Calculated properties

r2SCAN+U run on Rb3Cr2Cl9 in R3m finished: V/N = 27.0 Å³/atom
r2SCAN+D3 run on BiTeBr in P3m1 finished: V/N = 35.2 Å³/atom
r2SCAN+rVV10 run on KPd3Br7 in R3 finished: V/N = 26.7 Å³/atom
r²SCAN run on Sr2NiSbO6 in I4/m finished: V/N = 12.3 Å³/atom
r2SCAN+U run on cubic MnAgRbF6 in F-43m finished: V/N = 16.4 Å³/atom
r²SCAN run on ThTi2O6 in C2/c finished: V/N = 12.2 Å³/atom; vs experimental value: volume 12.07 Å³/atom (diffraction)
r2SCAN+rVV10 run on monoclinic CrRb2Cl4 in P2_1/c finished: V/N = 29.6 Å³/atom; vs experimental value: CrRb2Cl4 (I4/mmm): volume 29.78 Å³/atom (diffraction)
r²SCAN run on perovskite WLaN3 finished: V/N = 13.0 Å³/atom
r2SCAN+rVV10 run on trigonal Th3Si4Cl2 in P-3m1 finished: V/N = 23.2 Å³/atom
GGA-PBEsol run on tetragonal Co2BaSi2 in I4/mmm finished: V/N = 17.9 Å³/atom
r²SCAN run on tetragonal Ba2KTe2 in P4/nmm finished: V/N = 51.4 Å³/atom
r2SCAN+rVV10 run on tetragonal SnClF3 in P4/nmm finished: V/N = 18.1 Å³/atom
r²SCAN run on Rb2TcOF4 in Cmcm finished: V/N = 19.1 Å³/atom
GGA-PBE run on rhombohedral RhNi2Ca in R-3m finished: V/N = 15.6 Å³/atom
HSE06+D3 run on tetragonal HfPbO4 in I4_1/a finished: V/N = 11.7 Å³/atom
r²SCAN run on TiCoAs2 in P-3m1 finished: V/N = 15.6 Å³/atom
r²SCAN run on AuP2 in C2/c finished: V/N = 18.6 Å³/atom
GGA-PBE run on rhombohedral NbRbN2 in R-3m finished: V/N = 14.8 Å³/atom
r²SCAN run on orthorhombic InMnSr2O5 in Ima2 finished: V/N = 13.8 Å³/atom
r²SCAN run on hollandite Cr4RbO8 finished: V/N = 10.9 Å³/atom; vs experimental value: Cr4RbO8 (C2/m): volume 11.02 Å³/atom (diffraction)
HSE run on monoclinic CoMoO5P in C2/c finished: V/N = 11.7 Å³/atom
GGA-PBE run on monoclinic OsPS in P2_1/c finished: V/N = 15.6 Å³/atom
r²SCAN run on Nb3S7 in P-6 finished: V/N = 22.4 Å³/atom
r²SCAN run on Li4Ba3N in P63/m finished: V/N = 35.5 Å³/atom
r²SCAN run on brownmillerite AlFeCa2O5 finished: V/N = 12.0 Å³/atom
HSE06+D3 run on Li2ZrF6 in R-3 finished: V/N = 12.0 Å³/atom; vs experimental value: Li2ZrF6 (P-31m): volume 11.12 Å³/atom (diffraction)
r²SCAN run on hexagonal U5CS3 in P6_3/mcm, no spin finished: V/N = 17.4 Å³/atom
r²SCAN run on orthorhombic TaZn2N3 in Cmc2_1 finished: V/N = 12.6 Å³/atom
r²SCAN run on trigonal AgSbP2Se6 in P-31c finished: V/N = 26.9 Å³/atom
r2SCAN+rVV10 run on monoclinic CdMg2Sb2 in Cm finished: V/N = 29.0 Å³/atom
r2SCAN+U run on orthorhombic FeNiMgO4 in Imma finished: V/N = 10.4 Å³/atom
r²SCAN run on monoclinic AuAgRb2Se2 in P2/m finished: V/N = 32.3 Å³/atom